Simulation summary

In the lab, ScVO4 (I41/amd) shows an optical gap of 3.49 eV (77 K, lowest band of the luminescence excitation spectrum). Calculations on ScVO4 (P2/c, no. 13) with DFT (LDA) yield a calculated direct gap Eg,dir of 2.130 eV.